First-principles data

- monoclinic ZrSnGeSiO8 (Pm, #6): HSE06@PBE calculated widest gap near the Fermi level 3.734 eV, calculated gap between filled and empty levels 3.734 eV
- CsCl-type RuSi (Pm-3m), Pd substituting for Ru, 12.5% Pd: PBEsol lattice constant a 2.925 Å, mean distance from the doped site to its 8 nearest neighbours 2.558 Å, change in volume per atom 1.544 %
- orthorhombic LaTiGe2 (Cmcm, #63): r²SCAN (remark: doubtful: it includes the strain energy of another functional's geometry) energy of formation -0.75 eV per atom
- Ca2NF (R-3m), (11-20) surface, 3.5 Å film: PBE surface energy 0.92 J/m²
- trigonal BeGeAs2 (P3m1, #156), (11-20) facet, slab thickness = 7.6 Å: PBEsol surface energy 0.74 J/m²
- cubic cesium lead tribromide: LDA hole mass (harmonic mean over directions) 0.151 m_e [lab value: CsPbBr3 (Pnma): hole mass = 0.26 m_e (angle-resolved photoelectron spectroscopy)]
- CuAu-ordered AlGaN2 (P-4m2): LDA (remark: doubtful: it includes the strain energy of another functional's geometry) energy of mixing from GaN and AlN in the F-43m structure 0.539 meV/atom
- monoclinic indium(II) selenide (C2/m, #12), two-dimensional (2D) nanosheet, 2 layers thick: HSE06@PBE calculated band gap 2.11 eV [lab value: InSe (R3m): band gap = 1.48 eV (nanostructure, 5 layers, 300 K, Photoluminescence)]
- monoclinic Li4Mg (C2/m, #12), (100) facet, slab thickness = 6.8 Å: WC (remark: doubtful: it includes the strain energy of another functional's geometry) surface energy 0.58 J/m²
- orthorhombic TiMo (Cmmm, #65): r2SCAN+D3(BJ)-ATM density of states within about 0.4 eV of the Fermi level 1.092 states/eV per atom
- hexagonal In2Bi (P-6m2, #187), (11-20) facet, slab thickness = 13.6 Å: LDA (remark: doubtful: it includes the strain energy of another functional's geometry) surface energy 0.46 J/m²
- cubic actinium dihydride (AcH2) (Fm-3m, #225), (111) facet, slab thickness = 10.1 Å: LDA+SOC calculated band gap 0.00 eV